Computed values

With r²SCAN, we obtain for GaAl (P63/mmc) a ρ_calc of 4.86 g/cc, an E_compound − E_competing phases of 95 meV atom⁻¹, an E_coh of 3.12 eV per atom and a density of states at the Fermi energy of 0.34 per eV per atom. Calculations on PbTl₂Sr (P4/mmm) with GGA-PBEsol yield a ρ_calc of 9.95 g/cc and a density of states at the Fermi energy of 0.65 per eV per atom. Calculations on Rb₂C₂ (P-62m) with r2SCAN+rVV10 yield a volume per atom of 27 A^3/atom. Calculations on TlMg₂ (I4₁/amd) with r²SCAN yield a volume per atom of 23 A^3/atom. With HSE, we obtain for AlAgGeSe₄ (I-4) a theoretical bandgap of 2.5 eV. Experiment gives AlAgGeSe4 (phase not stated) an optical gap of 2.02 eV (298 K). Calculations on RbHgS (I4/mmm) with r²SCAN yield a ρ_calc of 4.21 g/cc and an E_compound − E_competing phases of 55 meV atom⁻¹. With r2SCAN+rVV10, averaged at 300 K, we obtain for Cs2Sn2S3 (I213) an average hole effective mass of 0.48 m_e. Calculations on eta-carbide Cr₃Nb₃C with r²SCAN yield an E_f of -0.1 eV per atom. With GGA-PBEsol, we obtain for AlScO₃ (R3c) a static relative permittivity of 16. With r²SCAN, we obtain for AgO (P6₂22) a theoretical bandgap of 0.0 eV. In experiments on AgO (P21/c), the band gap is 1.1 eV (upper end of a quoted experimental range). Calculations on Li2TeI6 (R-3) with r2SCAN+rVV10 yield a ρ_calc of 4.79 g/cc, an E_compound − E_competing phases of -25 meV atom⁻¹ and an E_coh of 2.31 eV per atom. With linear response in PBEsol, we obtain for Th₂Ge (I4/mcm) a λe-ph of 0.31. With r²SCAN, we obtain for Na2AlBS4 (I-42m) an E_f of -1.0 eV per atom. With self-consistent phonons (a learned potential corrected by PBEsol, on DFT's structure as the potential relaxed it when warm), we obtain for ScCsO₂ (I-42d) (temperature: 300) a SCPH static-limit frequency of the lowest superlattice phonon at 300 K with a potential corrected to the PBEsol level of -21 1/cm, a static SCPH frequency of the lowest cell-doubling mode at 300 K with a PBEsol-corrected potential of -21 1/cm, a lowest static ω_opt(Γ) (SCPH, 300 K, PBEsol-corrected potential) of 51 1/cm, a static frequency of the lowest zone-center optical phonon, if polar, at 300 K (SCPH, PBEsol-corrected potential) of 51 1/cm, an anharmonicity measure σ^A at 300 K (SCPH, structure relaxed with a PBEsol-corrected MLIP) of 0.25 and an average atomic volume at 300 K calculated within SCPH on a PBEsol-corrected potential of 20.48 A^3/atom. With PBEsol, harmonic, we obtain for CuAc₂RbSeS₃ (Cmcm) (element: Cu) a 1D u_rms (Cu, 298 K, PBEsol) of 0.181 Å. With Boltzmann equation in r2SCAN, we obtain for CuAg₂AsS₄ (I-4) an orientationally averaged κ_lat at 300 K from r2SCAN of 0.42 W m-1 K-1. Calculations on brenkite (Ca₂CO₃F₂) with r²SCAN yield an E_f of -3.1 eV per atom. Calculations on Sn6SiF16 (C2/c) with r2SCAN, of the electrons alone, at long wavelengths yield a birefringence Δn of 0.062 and a refractive index n of 1.765. Calculations on AgI₂Br₂ (R-3m) with r²SCAN yield a solar absorptance of a flat surface of 66 %, a negative of the ratio of the real to the imaginary part of the permittivity at 633 nm of 0.00, an optical reflectance for 633 nm light of 24 % and a visible light transmittance of a film 10 nm thick of 32 %. Calculations on RbAgO (I4/mmm) with r2SCAN+rVV10 yield a magnetization M of 0.0 μB/atom. Calculations on ICl (P2₁/c) with r2SCAN+rVV10 yield a CBM effective mass of 1.94 m_e. With r²SCAN, we obtain for LiOsO2Cl2 (I-4m2) (remark: the magnetic order is undecided) a largest site-resolved magnetic moment of 0.05 μ_B, a magnetic polarization J of 0.02 T, an absolute DOS spin polarization at EF of 1 % and a ferromagnetic stabilization energy relative to the lowest competing magnetic order of 0.0 meV per magnetic atom. With HSE, we obtain for ZnSiAs₂ (P-42c) an E_f of -0.2 eV per atom. In the lab, ZnSiAs2 (I-42d) shows a formation enthalpy of -92.9 kJ/mol, or -0.241 eV/atom. Calculations on Y₂PI₂ (P-3m1) with rev-vdW-DF2 yield a magnetization M of 0.0 μB/atom.